Calculated properties

With GFN1-xTB (tight binding), we obtain for NbWS2Se2 (P-6m2) (+3% uniaxial strain along [0001]) a density of states within about 0.2 eV of the Fermi energy of 0.839 states/eV per atom, an elastic strain energy of 3.572 meV per atom and an axial stress under uniaxial loading (tensile positive) of 1.961 GPa.
With LDA (VWN), we obtain for CoCuAg (No. 156) (remark: not the ground state) a calculated band gap of 0.00 eV.
With PBE, we obtain for GeSiS4 (I-4) (+3% uniaxial strain along [001]) an elastic strain energy of 1.424 meV per atom and an axial stress under uniaxial loading (tensile positive) of 0.626 GPa.
With PBE+D3(BJ), we obtain for W₂SSe₃ (No. 156) (remark: without LO-TO splitting) a highest Γ-point phonon frequency of 412 cm^-1.
Calculations on Co₂FeMn (No. 119) with MEAM (force field) (remark: not the ground state) yield an arithmetic mean of the Voigt and Reuss shear moduli of 66.00 GPa, an isotropic Young's modulus in the Voigt–Reuss–Hill (VRH) scheme of 177.8 GPa, an elastic stiffness c11 of 250.4 GPa, an elastic stiffness c12 of 173.2 GPa, an elastic stiffness c13 of 163.4 GPa and an elastic stiffness c33 of 238.8 GPa.
With PBE, we obtain for CdFe₆Ge₆ (No. 63) a net magnetic moment μ of 0.83 μB per atom.
Calculations on CoTi₅Sb₉ (No. 85) with PBE yield a max. atomic spin moment ms of 0.000 μB.
In the lab, LaB6 (Pm-3m) shows a Young's modulus of 479 GPa (CaB6 type), a C11 of 453.3 GPa (single crystal, 300 K, sound velocity), a C12 of 18.2 GPa (single crystal, 300 K, sound velocity) and a C44 of 90.1 GPa (single crystal, 300 K, sound velocity). Calculations on lanthanum hexaboride (No. 221) with PBEsol yield a density of states within about 0.2 eV of the Fermi energy of 0.128 states/eV per atom, an arithmetic mean of the Voigt and Reuss shear moduli of 134.1 GPa, an isotropic Young's modulus in the Voigt–Reuss–Hill (VRH) scheme of 322.5 GPa, an elastic stiffness c11 of 489.6 GPa, an elastic stiffness c12 of 26.37 GPa and an elastic stiffness c44 of 91.47 GPa.
Measurements on CdS (P63mc) find a Poisson's ratio of 0.38. Measurements on CdS (hexagonal, P63mc) find a shear modulus of 15 GPa (polycrystal, 293 K) and a Young's modulus of 42 GPa (293 K, polycrystal average from single-crystal data). Calculations on rock-salt cadmium sulfide with PBEsol yield an arithmetic mean of the Voigt and Reuss shear moduli of 42.54 GPa, an isotropic Young's modulus in the Voigt–Reuss–Hill (VRH) scheme of 109.8 GPa, an elastic stiffness c11 of 160.8 GPa, an elastic stiffness c12 of 50.15 GPa, an elastic stiffness c44 of 35.66 GPa and a Poisson's ratio νH in the Hill approximation of 0.290.
Calculations on MgZnPI (P3m1) with LDA yield a K0 of 37 GPa.
Calculations on SnGe₂SiO₈ (No. 47) with PBE yield a ΔHf of -1.72 eV/atom.
In experiments on TaTe2 (C2/m), a = 14.76, b = 3.63, c = 9.32 Å (X-ray diffraction at room temperature, on the paper's own axes). In experiments on unstrained TaTe2 (C2/m), the density is 9.4 g/cm³. Calculations on 1T'-TaTe2 (C2/m) (-1% uniaxial strain along [100]) with PBE+D3(BJ) yield a lattice parameter a of 14.35 Å, a unit-cell parameter b of 3.617 Å, a cell parameter along the c axis of 9.254 Å, a mass density of 9.624 g/cc, an average nearest-neighbor distance of 2.738 Å and a minimum distance from Ta to its nearest neighbors of 2.670 Å.